When HfSe2 (P-3m1) is measured, the smallest direct gap is 2.02 eV (1T, reflectivity). Within DFT-LDA, 1T-hafnium diselenide (remark: doubtful: the gap is so narrow that the bands may be crossed or inverted) is found to have a calculated Eg (direct) of 1.171 eV.
PNbS4 [I-4] was studied in MACE-MPA-0 (machine-learned potential), where its elastic constant C44 equals 6.36 GPa, its Poisson's ratio νH in the Hill approximation equals 0.297, its longitudinal acoustic velocity (polycrystalline average) equals 2.142 km/s, its polycrystalline transverse sound velocity equals 1.151 km/s and its Debye temperature ΘD from the average sound velocity equals 128.0 K.